Ge₂BiSbS₅ (space group Cm, #8) by HSE03 => calculated bandgap energy 0.59 eV
CuPt-ordered GaP₀.₅As₀.₅, (112̄0) slab, 5.9-Å-thick slab by PBE0@PBE => calculated bandgap energy 1.52 eV; vs experiment: bulk GaP0.5As0.5 (alloy, F-43m): band gap 2.0 eV (300 K)
thallium indium disulfide-II (space group R3̄m, #166), (112̄0) slab, 5.8-Å-thick slab by hybrid DFT (HSE06) => calculated bandgap energy 1.66 eV; vs experiment: bulk TlInS2 (C2/c): band gap 2.2 eV (indirect)
BaPI (space group Cc, #9), (010) slab, 10.2-Å-thick slab by DFT (r2SCAN) (remark: doubtful: the cells may differ in a second way, such as a distortion that only some of them made, so their differences needn't come from the stated change) => calculated bandgap energy 0.00 eV
LaIrSi3 (space group I4mm), (100) surface, 6.4 Å film by vdW-DF2 => calculated bandgap energy 0.00 eV; vs experiment: bulk LaIrSi3 (I4mm): band gap 0 eV (a metal, no gap)
Ag₃Pt (space group Pm3̄m, #221), (111) slab, 4.6-Å-thick slab by DFT (PBEsol) => calculated bandgap energy 0.00 eV
GeSi₂N₄ (space group P2₁/m, #11), (010) slab, 5.9-Å-thick slab by DFT (PBE) => calculated bandgap energy 1.60 eV
Pb₃S₂Se (space group P3̄m1, #164), (112̄0) slab, 6.3-Å-thick slab by DFT (PBE) => calculated bandgap energy 0.00 eV